## Ni3P (space group P63/mmc), on the lattice of Ni3As
GGA-PBEsol results
density of states within about 0.2 eV of the Fermi level: 0.945 states/eV per atom

## Mg₃PdCu₈ (space group P4̄m2, no. 115), [100], [001] shear strain component = +6.75%
GGA-PBEsol results
remark: doubtful
energy relative to the unstrained cell: 11.11 meV/atom

## InAl2AsSb2 (space group P3m1)
GGA-PBE results
remark: doubtful
elastic constant C44: 24.13 GPa
Poisson's ratio (Hill average): 0.291
Vickers hardness (empirical estimate): 3.556 GPa
longitudinal speed of sound in a polycrystal: 4.197 km/s
transverse speed of sound in a polycrystal: 2.279 km/s
elastic Debye temperature: 244.3 K

## sulfur (space group P3₁21, no. 152), (112̄0) in-plane biaxial strain of +2.4%, no out-of-plane cell relaxation
PET-OMat-S+D3(BJ) (machine-learned potential) results
remark: without LO-TO splitting
top optical phonon: 452 cm⁻¹
measured: unstrained S (Fddd): highest zone-centre phonon = 476.8 cm⁻¹ (vibrational spectroscopy below 20 K)

## RuNbO₄ (space group P2₁/c, no. 14)
GGA-PBE results
computed band gap: 0.00 eV

## InGaPI (space group P4mm, no. 99)
rev-vdW-DF2 results
volume: 27.1 Å³ per atom

## Sc₃AlGaN₅ (space group Imm2, no. 44), +1.5% (010) biaxial strain
GGA-PBE results
longest distance from Ga to its first shell of neighbours: 2.213 Å
strain normal to the (010) plane: -1.085 %

## boron nitride (space group P6̄m2, no. 187), (0001) in-plane biaxial strain of +2%, no out-of-plane cell relaxation
r2SCAN+rVV10 results
lowest optical phonon at the zone centre (negative if imaginary): 57.93 cm⁻¹

## Al6PAs3Sb2 (space group Pmm2), +2.4% uniaxial strain along [010], other dimensions held
DFT-LDA results
mean distance to the nearest neighbour: 2.500 Å
shortest distance from Al to its first shell of neighbours: 2.416 Å
longest distance from Al to its first shell of neighbours: 2.632 Å

## CsCl-type CsF (space group Pm-3m)
DFT-LDA results
computed smallest direct gap: 6.053 eV

## InGaS₂, sheet, -1.5% in-plane uniaxial strain perpendicular to the shortest lattice vector
PBE0@PBE results
remark: doubtful
electron affinity: 3.41 eV

## Zr₂TaCo₂Si₃ (space group Cmc2₁, no. 36), -1.6% (001) biaxial strain
GGA-PBEsol results
lattice constant a: 3.673 Å
lattice constant b: 9.712 Å
lattice constant c: 12.78 Å
density: 8.241 g/cm³
mean distance to the nearest neighbour: 2.392 Å
shortest distance from Zr to its first shell of neighbours: 2.648 Å